Calculated properties

Formula; Symmetry; System; Functional; Remark; Result; experiment
ordered Sn0.25Si0.75O2; Cmmm, orthorhombic; uniaxially strained by +1.2% along [100]; DFT (PBEsol); -; "lattice constant a 6.112 Å; lattice constant b 6.228 Å; lattice constant c 5.649 Å; density 5.112 g/cm³; mean distance to the nearest neighbour 1.814 Å; shortest distance from Si to its first shell of neighbours 1.771 Å"; -
AgTe3; Im-3m, cubic; uniaxially strained by -0.75% along [111]; DFT (PBE); -; "lattice constant a 6.142 Å; density 7.032 g/cm³; mean distance to the nearest neighbour 3.071 Å; shortest distance from Ag to its first shell of neighbours 3.071 Å; longest distance from Ag to its first shell of neighbours 3.071 Å; mean transverse strain 0.291 %"; -
InPt2P; Pmn21, orthorhombic; -; DFT (PBEsol); -; "lattice constant a 3.491 Å; lattice constant b 6.462 Å; lattice constant c 5.963 Å; density 13.23 g/cm³; mean distance to the nearest neighbour 2.460 Å; shortest distance from P to its first shell of neighbours 2.368 Å"; -
wurtzite AlSb; -; +0.8% (0001) biaxial strain; DFT (PBEsol); -; "lattice constant a 4.385 Å; lattice constant c 7.130 Å; density 4.161 g/cm³; mean distance to the nearest neighbour 2.681 Å; shortest distance from Sb to its first shell of neighbours 2.681 Å; longest distance from Sb to its first shell of neighbours 2.681 Å"; unstrained AlSb (F-43m): density 4.28 g/cm³
Os2ThSi2; I4/mmm, tetragonal; uniaxially strained by +3% along [001]; r2SCAN meta-GGA; -; "lattice constant a 4.193 Å; lattice constant c 10.05 Å; density 12.57 g/cm³; mean distance to the nearest neighbour 2.573 Å; shortest distance from Th to its first shell of neighbours 3.253 Å; longest distance from Th to its first shell of neighbours 3.687 Å"; unstrained Os2ThSi2 (I4/mmm): a = 4.19 Å
AgBa2Sb; Fm-3m, cubic; -; DFT (PBEsol); -; "lattice constant a 8.209 Å; density 6.055 g/cm³; mean distance to the nearest neighbour 3.555 Å; shortest distance from Sb to its first shell of neighbours 3.555 Å; longest distance from Sb to its first shell of neighbours 3.555 Å"; -
Zr4Ti3N7; C2/m; -; DFT (PBEsol); -; "lattice constant a 13.66 Å; lattice constant b 3.116 Å; lattice constant c 7.650 Å; density 6.673 g/cm³; mean distance to the nearest neighbour 2.165 Å; β of the conventional cell 112.1 °"; -
AuPtCs2F6; Fm-3m, cubic; -; DFT (PBE); -; "lattice constant a 9.210 Å; density 6.563 g/cm³; mean distance to the nearest neighbour 2.351 Å"; -
PbGd2Se4; I-42d, tetragonal; -; PBE+U; -; "lattice constant a 8.974 Å; lattice constant c 8.926 Å"; -
InSc2YN4; Pmm2, orthorhombic; -; r2SCAN meta-GGA; -; "lattice constant a 3.291 Å; lattice constant b 4.661 Å; lattice constant c 6.570 Å; density 5.762 g/cm³; mean distance to the nearest neighbour 2.279 Å; shortest distance from In to its first shell of neighbours 2.332 Å"; -
CrMoW3N5; P3m1, trigonal; uniaxially strained by -1% along [0001]; DFT (PBEsol); -; "lattice constant a 2.831 Å; lattice constant c 13.88 Å; density 13.26 g/cm³; mean distance to the nearest neighbour 2.129 Å; shortest distance from W to its first shell of neighbours 2.127 Å; longest distance from W to its first shell of neighbours 2.191 Å"; -
luzonite Ga0.75Al0.25As; P-43m, cubic; -; r2SCAN meta-GGA; -; "lattice constant a 5.680 Å; density 4.854 g/cm³; mean distance to the nearest neighbour 2.457 Å; shortest distance from Ga to its first shell of neighbours 2.461 Å; longest distance from Ga to its first shell of neighbours 2.461 Å"; -
AlGaZnO4; Imma, orthorhombic; +1.2% (001) biaxial strain; DFT (PBEsol); -; "lattice constant a 5.844 Å; lattice constant b 5.919 Å; lattice constant c 8.132 Å; density 5.338 g/cm³; mean distance to the nearest neighbour 1.940 Å; shortest distance from Ga to its first shell of neighbours 1.990 Å"; -
GaInSeTe; R3m, rhombohedral; -; PBE+D3(BJ); -; "lattice constant a 4.051 Å; lattice constant c 25.02 Å; density 5.480 g/cm³; mean distance to the nearest neighbour 2.640 Å; shortest distance from Te to its first shell of neighbours 2.798 Å; longest distance from Te to its first shell of neighbours 2.798 Å"; -
β-quartz GeO2; -; -; DFT (PBE); -; "lattice constant a 5.426 Å; lattice constant c 5.941 Å; density 3.441 g/cm³; mean distance to the nearest neighbour 1.750 Å"; GeO2 (amorphous): density 3.604 g/cm³
Co11Rh; Pmm2, orthorhombic; pressurized to 10 GPa; DFT (PBEsol); -; "lattice constant a 2.462 Å; lattice constant b 11.82 Å; lattice constant c 4.238 Å; density 10.11 g/cm³; mean distance to the nearest neighbour 2.399 Å"; -
PtFeAs; P-62m, hexagonal; -1.2% (0001) biaxial strain; DFT (PBE); -; "lattice constant a 7.293 Å; lattice constant c 2.903 Å; density 12.14 g/cm³; mean distance to the nearest neighbour 2.488 Å; shortest distance from Fe to its first shell of neighbours 2.497 Å; longest distance from Fe to its first shell of neighbours 2.903 Å"; -
In2Te3; -; sheet; DFT (PBEsol); -; "lattice constant a 4.185 Å; mean distance to the nearest neighbour 2.912 Å; height between the outermost atoms 7.010 Å"; -
WHfN2; P-6m2, hexagonal; -; DFT (PBEsol); -; "lattice constant a 2.920 Å; lattice constant c 5.852 Å; density 15.00 g/cm³; mean distance to the nearest neighbour 2.190 Å; shortest distance from W to its first shell of neighbours 2.146 Å; longest distance from W to its first shell of neighbours 2.146 Å"; -
PdSe2; Pa-3, cubic; uniaxially strained by -3% along [111]; DFT (PBEsol); -; "lattice constant a 6.140 Å; density 7.595 g/cm³; mean distance to the nearest neighbour 2.487 Å; shortest distance from Pd to its first shell of neighbours 2.542 Å; longest distance from Pd to its first shell of neighbours 2.592 Å; mean transverse strain 1.147 %"; unstrained PdSe2 (distorted pyrite-type orthorhombic, Pbca): density 6.77 g/cm³
Hg2CaSb2; I4/mmm, tetragonal; -; DFT (PBEsol); doubtful; "lattice constant a 4.180 Å; lattice constant c 15.98 Å; mean distance to the nearest neighbour 2.975 Å; shortest distance from Ca to its first shell of neighbours 3.279 Å; longest distance from Ca to its first shell of neighbours 3.279 Å"; -
VNb3TaN5; R3m, rhombohedral; pressurized to 6 GPa; r2SCAN meta-GGA; -; "lattice constant a 3.064 Å; lattice constant c 37.47 Å; density 9.495 g/cm³; mean distance to the nearest neighbour 2.145 Å; shortest distance from N to its first shell of neighbours 2.061 Å; longest distance from N to its first shell of neighbours 2.221 Å"; -
Tm3Nd2Co2In4; Pbam; -; DFT (PBE); -; "lattice constant a 7.994 Å; lattice constant b 17.93 Å; lattice constant c 3.640 Å"; -
Cu3Ag2Se4; P-43m, cubic; -; DFT (PBEsol); -; "lattice constant a 5.741 Å; density 6.339 g/cm³; mean distance to the nearest neighbour 2.482 Å; shortest distance from Se to its first shell of neighbours 2.476 Å; longest distance from Se to its first shell of neighbours 2.496 Å"; -
Zn5S3SeTe; R3m; -2.4% biaxial strain in the (0001) plane; DFT (PBE); -; "lattice constant a 3.900 Å; lattice constant c 49.79 Å; density 4.780 g/cm³; mean distance to the nearest neighbour 2.384 Å; shortest distance from Zn to its first shell of neighbours 2.329 Å; longest distance from Zn to its first shell of neighbours 2.654 Å"; -
Al3GaSc2N6; Cm, monoclinic; +1% (100) biaxial strain; DFT (PBE); -; "lattice constant a 9.488 Å; lattice constant b 4.372 Å; lattice constant c 6.074 Å; density 4.503 g/cm³; mean distance to the nearest neighbour 2.074 Å; shortest distance from Al to its first shell of neighbours 2.007 Å"; -
Na5Cl4Br; R-3m; -2.4% biaxial strain in the (0001) plane; DFT (PBEsol); -; "lattice constant a 3.906 Å; lattice constant c 50.05 Å; density 2.536 g/cm³; mean distance to the nearest neighbour 2.795 Å; shortest distance from Na to its first shell of neighbours 2.784 Å; longest distance from Na to its first shell of neighbours 2.892 Å"; -
Sb2PI; R-3m, rhombohedral; pressurized to 4.5 GPa; DFT (PBE); -; "lattice constant a 3.700 Å; lattice constant c 25.59 Å; density 6.590 g/cm³; mean distance to the nearest neighbour 2.893 Å; mean distance from the Sb site to its 3 nearest neighbours 2.755 Å"; -
MoTaC2; P4/mmm, tetragonal; -; DFT (PBEsol); -; "lattice constant a 3.105 Å; lattice constant c 4.391 Å; density 11.80 g/cm³; mean distance to the nearest neighbour 2.195 Å"; -
ReWSSe3; P3m1, trigonal; pressurized to 1 GPa; PBE+D3(BJ); -; "lattice constant a 3.232 Å; lattice constant c 12.38 Å; density 9.472 g/cm³; mean distance to the nearest neighbour 2.480 Å; shortest distance from Se to its first shell of neighbours 2.527 Å; longest distance from Se to its first shell of neighbours 2.559 Å"; -
MoTi3Si3Ge; Pm, monoclinic; +2% (001) biaxial strain; DFT (PBEsol); -; "lattice constant a 4.535 Å; lattice constant b 3.562 Å; lattice constant c 7.398 Å; density 5.511 g/cm³; mean distance to the nearest neighbour 2.550 Å; shortest distance from Ti to its first shell of neighbours 2.509 Å"; -
InGa4AlSb6; Cm; -1.5% biaxial strain in the (001) plane; r2SCAN meta-GGA; -; "lattice constant a 14.35 Å; lattice constant b 4.336 Å; lattice constant c 12.53 Å; density 5.413 g/cm³; mean distance to the nearest neighbour 2.650 Å; shortest distance from Sb to its first shell of neighbours 2.620 Å"; -